DFT results

Crystal & Symmetry & Case & lab value & Theory & Remark & Result \\
\hline
TaNbC & P2/m & - & - & PET-OMat-S (machine-learned potential) & - & average volume per atom 14.1 Å³/atom \\
rhombohedral ordered Sc0.75In0.25N & R-3m & under biaxial strain of +0.8% in the (0001) plane & - & DFT (PBE) & - & average volume per atom 12.1 Å³/atom \\
TaMo2 & I4/mmm & - & - & EAM (force field) & - & average volume per atom 16.3 Å³/atom \\
rhombohedral AlGaNAs & R3m & at the lattice parameters of GaAlNSb & - & vdW-DF-cx & doubtful & mean Fermi speed 7.982 10⁵ m/s \\
colquiriite-type CrCaLiF6 & - & - & - & hybrid DFT (HSE06) & - & computed electronic band gap 6.03 eV \\
Pb2FeTeO6 & Fm-3m & - & - & SevenNet-l3i5 (machine-learned potential) & without LO-TO splitting & top zone-centre optical mode 709 cm⁻¹ \\
w-BN & - & - & BN (F-43m): volume 5.91 Å³/atom (diffraction) & LAK & - & average volume per atom 6.0 Å³/atom \\
MoSSe & P-3m1 & at 2 GPa & - & DFT (r2SCAN) & - & electronic density of states near the Fermi level (within about 0.2 eV) 0.376 states/eV per atom \\
orthorhombic PtTiSi & Pnma & under biaxial strain of +1.2% in the (100) plane & - & MACE-MPA-0 (machine-learned potential) & - & average volume per atom 15.2 Å³/atom \\
trigonal AlSb2PTe5 & P-3m1 & P-3m1-type order, 0% pairs of dissimilar atoms & - & rev-vdW-DF2 & - & computed electronic band gap 0.00 eV \\
monoclinic Re5Sr5Si6 & Cm & - & - & AM05 & - & electronic density of states near the Fermi level (within about 0.4 eV) 0.622 states/eV per atom \\
Li2CaMgP2O8 & P-3 & - & - & DFT (PBE) & - & average volume per atom 10.7 Å³/atom \\
wurtzite GaSb & P63mc & at 0.5 GPa & GaSb (F-43m) at ambient pressure: density 5.6 g/cm³ (solid at its melting point) & DFT (PBE) & - & cell parameter a 4.365 Å; c lattice constant 7.195 Å; ρ 5.357 g/cm³; average distance from each atom to its closest neighbor 2.678 Å; mean Ga-site bond distance (CN = 4) 2.681 Å \\
fcc Pd & - & - & bulk modulus 193.06 GPa (cubic, 298 K) & DFT (PBEsol) & - & bulk elastic modulus 208 GPa \\
orthorhombic SnAuCuPd & Pmm2 & under biaxial strain of -3.6% in the (100) plane & - & RPBE & - & electronic density of states near the Fermi level (within about 0.2 eV) 0.351 states/eV per atom \\
cubic perovskite CsCaF3 & Pm-3m & +2% biaxial strain in the (001) plane, other dimensions held & - & DFT-LDA & - & E_strain 6.510 meV/atom; mean in-plane stress σ_∥ (positive = tensile) 2.835 GPa \\
rhombohedral In2CN & R-3m & - & - & DFT (PBEsol) & - & ρ 8.119 g/cm³; average distance from each atom to its closest neighbor 2.349 Å; cell parameter a 3.306 Å; c lattice constant 33.15 Å; mean In-site bond distance (CN = 6) 2.356 Å \\
tetragonal ordered Ba0.5Sr0.5GeO3 & P4/mmm & - & - & DFT (PBE) & - & elastic stiffness coefficient c33 236.3 GPa; elastic stiffness coefficient c44 132.5 GPa; ν_VRH 0.189; speed of sound (longitudinal, polycrystalline) 6.640 km/s; v_t (polycrystal) 4.113 km/s; elastic Debye temperature θ_D 584.5 K \\
orthorhombic Cr2OSI2 & Pmm2 & - & - & r2SCAN+rVV10 & - & maximum spin magnetic moment on a single atom 3.105 μB \\
orthorhombic PbRb2O3 & Cmcm & - & - & DFT (PBEsol) & - & computed electronic band gap 1.39 eV \\
GeSi3C3Sn & Pm & - & - & PET-MAD-S 1.6 (machine-learned potential) & - & Voigt–Reuss–Hill shear modulus 55.66 GPa; modulus of elasticity (Hill average) 140.3 GPa \\
trigonal YLaS3 & P3m1 & - & YLaS3 (P21/m): band gap 2.0 eV (at an unstated temperature) & HSE06@PBE & - & computed electronic band gap 3.15 eV \\
B3 ZnO & - & [111] axis strained by +1.6%, remaining dimensions unchanged & unstrained ZnO (zinc blende, F-43m): band gap 3.27 eV & HSE06@PBE & - & computed direct band gap 2.299 eV \\
tetragonal ZnCa2As2 & I4/mmm & - & - & PET-OMAD-S (machine-learned potential) & doubtful: the cell is unstable against strain in DFT & elastic stiffness coefficient c44 1.62 GPa; ν_VRH 0.354 \\